Within MACE-MPA-0 (machine-learned potential), Co₄Ni₃Ru (space group Pmmm) is found to have an average volume per atom of 11.4 Å³/atom.
CoFeNiPd (space group P2/m) was studied in EAM (force field), where its average volume per atom equals 12.2 Å³/atom.
Measurements on C10H7F2N3O (P-1) find a volume of 10.66 Å³/atom (294 K, diffraction). C10H7F2N3O (space group P-1) was studied in HSE06+D3, where its average volume per atom equals 10.2 Å³/atom.
In the lab, unstrained AgAlO2 (P63/mmc) shows a volume of 11.09 Å³/atom (diffraction). Within PBEsol, delafossite AgAlO2 (space group R-3m) (+0.75% uniaxial strain along [11-20]) is found to have an average volume per atom of 11.0 Å³/atom.
GaIr₂Zn (space group Fm3̄m) was studied in PBEsol, where its average volume per atom equals 13.5 Å³/atom.
Sc3SiS2 (space group Immm) (+0.5% biaxial strain in the (001) plane) was studied in r2SCAN+D3(BJ), where its average volume per atom equals 18.5 Å³/atom.
Experiment gives C3H5N3O8 (Cmc21) at ambient pressure a volume of 10.48 Å³/atom (293 K, diffraction). Within rVV10, C₃H₅N₃O₈ (space group Cmc2₁) (4 GPa) is found to have an average volume per atom of 8.7 Å³/atom.
Se₈Sn₃V (space group P3̄m1) (-1.5% (0001) biaxial strain) was studied in rev-vdW-DF2, where its average volume per atom equals 24.3 Å³/atom.
Within MACE-MPA-0 (machine-learned potential), Ba₃O₉Sc₂Zr (space group P3̄m1) is found to have an average volume per atom of 15.1 Å³/atom.
Within MACE-MPA-0 (machine-learned potential), V3IrNi3Si5 (space group R3m) is found to have an average volume per atom of 14.2 Å³/atom.
Hf₂Mo (space group C2/m) was studied in PBEsol, where its average volume per atom equals 19.0 Å³/atom.
Within EAM (force field), Al₂Mo₅Ti (space group P4̄m2) is found to have an average volume per atom of 16.7 Å³/atom.
ordered Ba₁.₅Sr₀.₅GeO₃ (space group P3̄m1) (-1% (101̄0) biaxial strain) was studied in r2SCAN, where its average volume per atom equals 18.5 Å³/atom.
In₃Pt₂ (space group P3̄m1) (uniaxial [112̄0] strain of -2%) was studied in r2SCAN, where its average volume per atom equals 20.1 Å³/atom.
Within HSE06, Rb4PtAs2 (space group R-3m) (at 6 GPa) is found to have an average volume per atom of 32.1 Å³/atom.
Within PET-OMAD-S (machine-learned potential), LaAuZn2Si (space group Imm2) is found to have an average volume per atom of 18.7 Å³/atom.
Within PBEsol, Al₆As₇B (space group R3m) (+0.75% (0001) biaxial strain) is found to have an average volume per atom of 21.9 Å³/atom.
Within r2SCAN, Al₆Co₅ (space group Immm) is found to have an average volume per atom of 12.1 Å³/atom.
Measurements on C28H22O2S4 (P21/c) at ambient pressure find a volume of 10.96 Å³/atom (173 K, diffraction). C₂₈H₂₂O₂S₄ (space group P2₁/c) (0.5 GPa) was studied in rVV10, where its average volume per atom equals 10.2 Å³/atom.
Experimentally, AsLuO4 (I41/amd) has a volume of 12.53 Å³/atom (diffraction). AsLuO₄ (space group P2₁/c) was studied in MACE-MPA-0 (machine-learned potential), where its average volume per atom equals 11.0 Å³/atom.
Within r2SCAN, CaH₆RuSr (space group F4̄3m) is found to have an average volume per atom of 11.3 Å³/atom.
Within MACE-MPA-0+D3(BJ) (machine-learned potential), ordered W₀.₇₅Mo₀.₂₅SeTe (space group Cm) is found to have an average volume per atom of 22.8 Å³/atom.
Co₃MnRu₂ (space group C2/m) was studied in r2SCAN (remark: doubtful), where its average volume per atom equals 12.6 Å³/atom.
C₂H₄N₂Se₂ (space group P2₁/c) was studied in rVV10, where its average volume per atom equals 13.5 Å³/atom.
ordered Sn₀.₅Si₃.₅C (space group Imm2) was studied in GFN1-xTB (tight binding) (remark: doubtful: it relaxed to a cell whose proportions differ from the given one's by over 8%), where its average volume per atom equals 16.2 Å³/atom.
LiNbPt₂ (space group P4/mmm) (-1% (001) biaxial strain) was studied in PBEsol, where its average volume per atom equals 14.1 Å³/atom.
SSeY (space group Cm) was studied in r2SCAN, where its average volume per atom equals 24.8 Å³/atom.
Within PBEsol, Bi₃In₄SbSn₄ (space group P4̄3m) (1.5 GPa) is found to have an average volume per atom of 31.1 Å³/atom.
Within HSE06, LiHfRhGe (space group F-43m) is found to have an average volume per atom of 14.7 Å³/atom.
Within r2SCAN, CoGeTi (space group P6₃mc) is found to have an average volume per atom of 13.8 Å³/atom.
Experimentally, Mg0.5Zn0.5Ag (Fm-3m) has a volume of 16.78 Å³/atom (diffraction). Within PBEsol, ordered Mg₀.₅Zn₀.₅Ag (space group P4/mmm) is found to have an average volume per atom of 16.3 Å³/atom.
Within PBEsol, Al₂As₄In₅N₃ (space group R3m) is found to have an average volume per atom of 20.8 Å³/atom.